ordered Zr0.5Ti0.5O2 (space group P2/c), under biaxial strain of +2% in the (010) plane, other dimensions fixed by r²SCAN => calculated minimum vertical band gap 3.223 eV [observed: unstrained Zr0.5Ti0.5O2 (alloy, Pbcn): band gap = 3.65 eV (diffuse reflectance at room temperature)]
ordered W0.5Mo0.5N (space group P-3m1), -1% equibiaxial strain in (0001) by PBEsol => DOS near E_F (about ±0.2 eV) 0.431 states/eV per atom, average v_F 7.524 10⁵ m/s, strain energy per atom 4.615 meV/atom, half-trace of the in-plane stress tensor (compression negative) -7.441 GPa